DFT results

We ran GFN1-xTB (tight binding) on Ga5AlAs6 [Cm] and found that its lowest optical phonon frequency at Γ (imaginary shown as negative) is 45.29 cm-1. When SrCo$_2$ZrO$_6$ [P4/mmm] (at 12 GPa) is calculated with optB88-vdW, the mean atomic volume is 9.8 A^3/atom. We ran DFT (PBEsol) on InGa$_3$Sb$_4$ [P3m1] and found that its formation energy is -0.08 eV/atom. When Co$_3$PdSi$_4$ [R3] is calculated with GFN1-xTB (tight binding), the G$_{Hill}$ is 54.79 GPa, the Hill-averaged Young's modulus is 147.8 GPa, the C11 is 243.0 GPa, the C12 is 135.8 GPa, the C13 is 126.0 GPa and the C33 is 210.4 GPa. We ran DFT (r2SCAN) on KLaNb2O6 [P4/mmm] and found that its mass density is 5.821 g/cm^3, its nearest-neighbor distance averaged over all atoms is 2.170 angstrom, its cell parameter a is 4.047 angstrom, its cell parameter along the c axis is 8.010 angstrom and its mean distance between the niobium site and the 6 closest atoms is 2.021 angstrom. We ran DFT-LDA on Ba$_2$LaNbO$_6$ [Fm$\bar{3}$m] and found that its calculated min. direct gap is 3.021 eV. We ran DFT (PBEsol) on CdNi$_2$O$_4$ [Fd$\bar{3}$m] (+1.5% equibiaxial strain in (110), other strain components zero) and found that its calculated bandgap energy is 0.00 eV. When FeNi$_2$ [I4/mmm] is calculated with rev-vdW-DF2, the formation energy is -0.04 eV/atom. We ran PET-OMAD-S (machine-learned potential) on AlSc2GaN4 [C2/m] and found that its mean atomic volume is 10.0 A^3/atom. We ran PET-OMat-S (machine-learned potential) on Ti$_3$MoSi$_3$Ge [Pm] and found that its mean atomic volume is 15.1 A^3/atom. In the lab, unstrained Al4C3 (R-3m) shows a volume of 11.42 Å³/atom (diffraction). We ran PET-OMat-S+D3(BJ) (machine-learned potential) on rhombohedral Al4C3 [R-3m] (+1.5% biaxial strain in the (0001) plane) and found that its mean atomic volume is 11.7 A^3/atom. When RbNiGaF$_6$ [Imma] is calculated with PBE+U, the largest atomic spin magnetic moment is 1.840 μB. We ran DFT (PBE) on PdReSe$_4$ [P3m1] (at 0.5 GPa) and found that its density of states N(E) averaged over approximately E$_F$ ± 0.2 eV is 1.034 states/eV per atom and its largest atomic spin magnetic moment is 0.000 μB. We ran HSE06@PBE on CaHgOS [P6$_3$mc] ((0001) plane strained biaxially by -0.8%) and found that its calculated bandgap energy is 1.75 eV. In experiments on unstrained WP (MnP-type, Pnma), the density is 12.3 g/cm³. We ran DFT (PBEsol) on WP [P$\bar{6}$m2] ((0001) plane strained biaxially by +1.5%) and found that its cell parameter a is 3.261 angstrom, its cell parameter along the c axis is 3.163 angstrom, its mass density is 12.25 g/cm^3, its nearest-neighbor distance averaged over all atoms is 2.459 angstrom, its shortest center-to-vertex distance in the P coordination polyhedron is 2.459 angstrom and its longest P–X distance (X = first-shell neighbor) is 2.459 angstrom. When Nb$_2$CN [P3m1] (uniaxial strain ε = +1.2% along [1$\bar{1}$00]) is calculated with optB88-vdW, the calculated bandgap energy is 0.00 eV.